Calculated properties

[DFT (LDA)] ZrSi2O6 (C222, #21), +2.4% biaxial strain in the (001) plane: volume = 17.2 Å³ per atom
[MACE-MPA-0+D3(BJ) (machine-learned potential)] GeSiC2 (P-6m2), +0.75% biaxial strain in the (0001) plane: energy relative to the unstrained cell = 2.670 meV/atom, mean in-plane stress, positive in tension = 3.621 GPa
[GW (G0W0 from PBE)] WZ indium phosphide, -1% biaxial strain in the (0001) plane: computed smallest direct gap = 1.399 eV [experimental value: InP (P63mc): band gap = 1.42 eV (nanostructure, 300 K, photoluminescence)]
[DFT (PBE)] Ga5P2As2Sb (R3m), -2.4% biaxial strain in the (10-10) plane: computed band gap = 0.00 eV
[DFT (PBE)] ReSeO6 (P6/mmm), at 3 GPa (remark: doubtful): density of states within about 0.4 eV of the Fermi level = 0.196 states/eV per atom
[DFT (LDA)] Mn2Fe3Pt3 (Pmm2, #25) (remark: doubtful): density of states within about 0.2 eV of the Fermi level = 1.144 states/eV per atom, spin polarisation near the Fermi level = 19.73 %, largest spin moment on one atom = 2.504 μB
[MACE-MPA-0 (machine-learned potential)] wurtzite beryllium oxide (P6_3mc, #186), +1% biaxial strain in the (0001) plane: energy relative to the unstrained cell = 2.020 meV/atom, mean in-plane stress, positive in tension = 4.470 GPa
[PBE+D3(BJ)] Li4SrSe2F2 (P4/mmm, #123): formation energy = -1.93 eV per atom